* strontium tungstate, film with its surfaces parallel to the (010) planes, film thickness ~12 Å, plane indexed on the ordered lattice, Se replacing the outermost O atoms: r²SCAN calculated E$_g$ (direct) 1.486 eV
* Mg1 Mo1 O6 Te1 (space group P2$_1$2$_1$2, No. 18): rVV10 calculated E$_g$ (direct) 2.991 eV
* scheelite-type calcium tungstate(101) surface, thickness t = 4.7 Å: GGA-PBEsol calculated E$_g$ (direct) 5.024 eV
* ordered HfS$_{1.5}$Se$_{0.5}$ (space group Pm, No. 6): rVV10 calculated E$_g$ (direct) 0.967 eV
* arsenic(III) oxide (space group P2$_1$, No. 4), two-dimensional (2D) nanosheet, number of layers: 2: r2SCAN+D3(BJ)-ATM calculated E$_g$ (direct) 4.223 eV; vs experimental value: bulk As2O3 (monoclinic, P21/c): band gap 4.0 eV
* Al2 Ga3 N1 P4 (space group Cm, No. 8): HISS calculated E$_g$ (direct) 2.125 eV, hole effective mass (harmonic mean over directions) 0.314 mₑ
* H1 O1 S1 Y1(010) surface (space group P2$_1$/m, No. 11), thickness t = 5.8 Å: SCAN+rVV10 calculated E$_g$ (direct) 3.196 eV
* As1 Ca2 H1(100) surface (space group P4/nmm, No. 129), thickness t = 8.7 Å: HSE03 calculated E$_g$ (direct) 1.947 eV
* Na1 P1 Se3(010) surface (space group C2/m, No. 12), thickness t = 15.3 Å: r²SCAN calculated E$_g$ (direct) 1.607 eV
* PbI2 (space group P3m1), sheet, 4 layers: HSE12 calculated E$_g$ (direct) 3.257 eV; vs experimental value: PbI2 (R-3m): band gap 2.98 eV (film, 1 layer, scanning tunnelling spectroscopy)
* cadmium sulphide(11$\bar{2}$0) surface (space group R3m, No. 160), thickness t = 6.2 Å: DFT-LDA calculated E$_g$ (direct) 1.772 eV; vs experimental value: bulk CdS (hexagonal, P63mc): band gap 2.42 eV
* ordered NaCl$_{0.8}$Br$_{0.2}$(010) surface (space group C2/m, No. 12), thickness t = 4.0 Å: HSE calculated E$_g$ (direct) 5.466 eV
* Be1 Hg1 S2(110) surface (space group I$\bar{4}$2d, No. 122), thickness t = 5.8 Å: WC calculated E$_g$ (direct) 2.257 eV
* Cd1 Hg1 Mg1 Te3(010) surface (space group Cm, No. 8), thickness t = 6.9 Å: HSEsol calculated E$_g$ (direct) 2.205 eV
* In4AlP5 (space group I-4m2): r2SCAN+D4 calculated E$_g$ (direct) 1.468 eV; vs experimental value: Al0.2In0.8P (P63mc): band gap 1.8 eV (nanostructure, 300 K, broad cathodoluminescence peak assigned to the shell)
* In5NP4 (space group R3m), (11-20) surface, 6.1 Å film: HISS calculated E$_g$ (direct) 1.849 eV
* ordered In$_{0.8}$Al$_{0.2}$N(010) surface (space group Cm, No. 8), thickness t = 6.9 Å: GGA-PBEsol calculated E$_g$ (direct) 0.734 eV
* Ga5 N1 P4(100) surface (space group Imm2, No. 44), thickness t = 5.6 Å: HSE06@PBE calculated E$_g$ (direct) 1.520 eV
* KNaPdS2 (space group Cmc21), (010) surface, 5.5 Å film: r²SCAN calculated E$_g$ (direct) 1.664 eV
* MgGeN2 (space group P21/c), (001) surface, 8.3 Å film: HSE12 calculated E$_g$ (direct) 2.598 eV; vs experimental value: MgGeN2 (Pna21): band gap 4.28 eV (film, optical transmittance)
* ordered Rb$_{0.5}$K$_{2.5}$As(11$\bar{2}$0) surface (space group P3m1, No. 156), thickness t = 5.8 Å: HSEsol calculated E$_g$ (direct) 0.403 eV
* Cs2AgAuCl6 (space group I4/mmm), (100) surface, 14.4 Å film: r²SCAN calculated E$_g$ (direct) 1.053 eV
* ordered CdS$_{0.4}$Se$_{0.6}$(100) surface (space group I$\bar{4}$m2, No. 119), thickness t = 8.5 Å: HSE calculated E$_g$ (direct) 2.293 eV
* Ga3 S1 Se1 Te1 (space group Cm, No. 8), two-dimensional (2D) nanosheet, 1-layer: HISS+SOC calculated E$_g$ (direct) 2.467 eV, hole effective mass (harmonic mean over directions) 0.218 mₑ